We ran DFT (r2SCAN) on Co3Pd [C2/m] (no spin) (remark: doubtful: it includes the strain energy of another functional's geometry) and found that its energy relative to the ferromagnetic start is 619.5 meV per Co atom.

We ran DFT-PBEsol on rhombohedral GaFe3O6 [R3, #146] (in the unit cell of InFe3O6) (remark: doubtful) and found that its calculated band gap is 0.5 eV.

We ran DFT-PBEsol on monoclinic ordered Ta0.5Nb0.5Bi [Cm, #8] and found that its bulk modulus is 125 GPa.

We ran MACE-MPA-0 (machine-learned potential) on orthorhombic ordered Hf0.5Zr0.25Ti0.25O2 [Pmm2, #25] and found that its volume is 11 Å³/atom.

When B1 HfC is calculated with LDA (VWN), the density of states within about 0.2 eV of the Fermi level is 0.147 states/eV per atom.

When a nanosheet of GeCrTe3 (biaxially strained in plane by +3.6%) is calculated with TPSS, the hole mass (harmonic mean over directions) is 0.286 m_e, the largest spin moment on one atom is 3.172 μB, the energy relative to the unstrained cell is 22.32 meV/atom and the mean in-plane stress, positive in tension is 2.259 N/m.

When moschelite (HgI) [I4/mmm] is calculated with GLLB-SC, the calculated band gap is 2.3 eV. Experiment gives it a band gap of 2.37 eV (at 300 K, by optical absorption, on a single crystal).

We ran DFT-PBE on a nanosheet of Pt4Tl2Bi3I3 (remark: doubtful) and found that its ionization energy is 4.8 eV.

When orthorhombic W4Ag [Fmmm, #69] (+2.4% biaxial strain parallel to (001)) is calculated with DFT-PBEsol, the calculated band gap is 0.0 eV.

When tetragonal PbWSe4 [I4_1/a, #88] is calculated with r2SCAN+rVV10, the volume is 29 Å³/atom.

When AgAuB2C2 [P-3m1] (-3% biaxial strain in the (0001) plane) is calculated with rev-vdW-DF2, the density of states within about 0.2 eV of the Fermi level is 0.246 states/eV per atom, the energy relative to the unstrained cell is 43.32 meV/atom and the mean in-plane stress, positive in tension is -22.01 GPa.

We ran DFT-PBEsol on monoclinic In6Se7 [P2_1/m, #11] (-0.75% biaxial strain parallel to (100)) and found that its longest distance from Se to its first shell of neighbours is 3.085 Å and its strain normal to the (100) plane is 0.634 %.

We ran DFT (r2SCAN) on trigonal ordered SnS0.5Se1.5 [P3m1, #156] (biaxially strained by +2% in the (0001) plane, cell otherwise fixed) and found that its calculated smallest direct gap is 0.995 eV.

When tetragonal MoSiC2 [P-4m2, #115] is calculated with MACE-MPA-0 (machine-learned potential), the volume is 12 Å³/atom.

When orthorhombic Ag5CuIn2 [Pmm2, #25] is calculated with PW91, the density of states within about 0.2 eV of the Fermi level is 0.339 states/eV per atom.

When tetragonal TaRuCo2 [P4/mmm, #123] is calculated with DFT-PBE, the density of states within about 0.2 eV of the Fermi level is 1.080 states/eV per atom, the mean Fermi velocity is 3.114 10⁵ m/s, the shear modulus (Hill average) is 127.5 GPa, the Young's modulus (Hill average) is 328.1 GPa, the elastic constant C11 is 366.1 GPa and the elastic constant C12 is 232.2 GPa.

When monoclinic Ag6STeI2 [C2, #5] (ε_[001] = -1.5%, uniaxial) is calculated with DFT-PBE, the hole mass (harmonic mean over directions) is 0.835 m_e, the energy relative to the unstrained cell is 0.313 meV/atom and the uniaxial stress, positive in tension is -0.259 GPa.

We ran PBE+D3(BJ) on tetragonal ordered In0.5Ga0.5Bi [P-4m2, #115] (remark: doubtful) and found that its density of states within about 0.2 eV of the Fermi level is 0.101 states/eV per atom.

We ran DFT-PBEsol on monoclinic TlInN2 [Cm, #8] (applied [001]–[010] shear of +1.5%) and found that its mean distance to the nearest neighbour is 2.172 Å, its shortest distance from N to its first shell of neighbours is 2.147 Å and its longest distance from N to its first shell of neighbours is 2.245 Å.

When Sn3N4 [I-43d] is calculated with DFT (r2SCAN), the mean electron effective mass is 0.11 m_e.

We ran GFN1-xTB (tight binding) on Ag2IBr [P4/nmm] and found that its volume is 27 Å³/atom.

When 14H-SiC [P3m1] (+1.6% uniaxial strain along [1-100]) is calculated with HSE06@PBE, the calculated band gap is 2.6 eV. Experiment gives unstrained SiC (α (hexagonal), P63mc) a band gap of 2.9 eV.

When monoclinic ordered ZnGe0.5Si0.5N2 [Pc, #7] (+2% axial strain along [001] at fixed cross-section) is calculated with DFT-PBEsol, the calculated band gap is 2.5 eV.

We ran PBE+D3 on a sheet of Bi2SSeTe (+1.5% biaxial strain in its plane) and found that its energy relative to the unstrained cell is 3.486 meV/atom and its mean in-plane stress, positive in tension is 1.167 N/m.